Compound  Symmetry  Case  Functional  Remark  Result  experiment
Rh5Ga2As  Pbam  +1.5% biaxial strain in the (100) plane  DFT (PBEsol)  doubtful  energy relative to the unstrained cell 5.486 meV/atom  -
low quartz (silicon(IV) oxide)  -  at 6 GPa  DFT (PBEsol)  -  change in volume -12.49 %  -
wurtzite boron monophosphide  -  -  GFN1-xTB (tight binding)  -  theoretical smallest direct gap 2.622 eV  BP (F-43m): smallest direct gap 4.25 eV (film, photo- and electroreflectance)
GeSb2STe3  -  two-dimensional (2D) nanosheet, +1.6% uniaxial strain along a shortest lattice vector, other dimensions held  HSE06 hybrid DFT  doubtful  ionization potential 4.65 eV  -
HfWTi2Si4  Pm  -  AM05  -  density of states within about 0.2 eV of the Fermi level 0.564 states/eV per atom  -
H2SeO4  P212121, #19  -0.5% uniaxial strain along [010]  rev-vdW-DF2  -  electron effective mass 0.64 m_e  -
cobalt monotelluride  P63/mmc, #194  -  r²SCAN+SOC  -  volume 17.3 Å³/atom  -
BiScSTe2  -  two-dimensional (2D) nanosheet, +2% biaxial strain in its plane  HSE06 hybrid DFT  doubtful  electron affinity 5.09 eV  -
ordered Ge0.5Si0.5O2  Cmmm, #65  +3% biaxial strain in the (001) plane, other dimensions held  GW (G0W0 from PBE)  -  theoretical smallest direct gap 4.744 eV  -
ordered Ge0.25Si0.75  P-4m2, #115  -4.5% biaxial strain in the (001) plane, other dimensions held  DFT (PBEsol)  -  energy relative to the unstrained cell 59.82 meV/atom; mean in-plane stress, positive in tension -11.26 GPa  -
TiWO5  Pmc21, #26  +2.25% shear strain between [001] and [010]  DFT (PBEsol)  -  energy relative to the unstrained cell 0.552 meV/atom; shear stress 0.479 GPa  -
Mg5ZnO6  C2/m, #12  +2.4% biaxial strain in the (001) plane, other dimensions held  DFT (PBEsol)  -  theoretical band gap 3.21 eV  -